In the lab, SrIBr (Pnma) shows an optical gap of 5.7 eV (78 K). According to GW (G0W0 from PBE), strontium bromoiodide in P4/nmm has a computed E$_g$ of 4.8 eV.

According to r²SCAN+rVV10, ordered Sn$_{0.75}$Ge$_{0.25}$Te in R3m ((10$\bar{1}$0)-plane biaxial strain: -2.4%) has a computed E$_g$ of 0.0 eV.